| compound | symmetry | case | functional | result | experiment |
|---|---|---|---|---|---|
| Pd5LiAs | P4/mmm | - | r²SCAN | density 9.479 g/cm³; average nearest-neighbor distance 2.564 Å; a 3.954 Å; unit-cell parameter c 6.881 Å; mean bond length between the Li site and its 12 nearest neighbours 2.778 Å | - |
| berndtite (stannic sulfide) | P-3m1 | (10-10)-plane biaxial strain: +1.6%, cell clamped out of plane | HSE06+D3 | computed smallest direct gap 2.783 eV; strain-induced change in total energy 2.623 meV atom⁻¹; mean in-plane stress σ∥ (positive = tensile) 1.181 GPa | unstrained SnS2 (P-3m1): smallest direct gap 2.88 eV (optical measurement) |